Computed values

1. Rh-Ir compound Rh3Ir (Pm-3m): GAM V/N 14.2 Å3/atom
2. Hg7S2Se2Te3 (C2/m): r2SCAN+SOC density of electronic states g(E) within roughly 0.4 eV on either side of the Fermi level 0.392 states/eV per atom
3. Mg3SeO2 (Cmc21): BLYP (remark: doubtful: the cell and its end members may not have kept one structure) energy of mixing ΔE_mix (reference states: MgSe and MgO, both in space group P63mc) 59.82 meV atom⁻¹
4. B20 MnSi (P213), +2.25% biaxial strain in the (001) plane: PET-OMat-S (machine-learned potential) V/N 12.0 Å3/atom [observed: unstrained MnSi (P213): volume = 11.82 Å³/atom (diffraction)]
5. Sr-Ca-Li compound SrCaLi (P4/nmm): AM05 (remark: doubtful) density of electronic states g(E) within roughly 0.2 eV on either side of the Fermi level 1.054 states/eV per atom
6. B7N6As (R3m): GGA-PBEsol (remark: doubtful: the cell is unstable against strain in DFT) elastic modulus C11 699.2 GPa, elastic modulus C12 131.8 GPa, elastic modulus C13 4.87 GPa, elastic modulus C33 132.9 GPa, elastic modulus C44 -80.00 GPa
7. Sc-Hf-Ti compound ScHfTi4 (P-6): AM05 calculated bandgap 0.00 eV
8. Zn2Si2PAs3 (C2): r²SCAN ΔE_f -0.31 eV/atom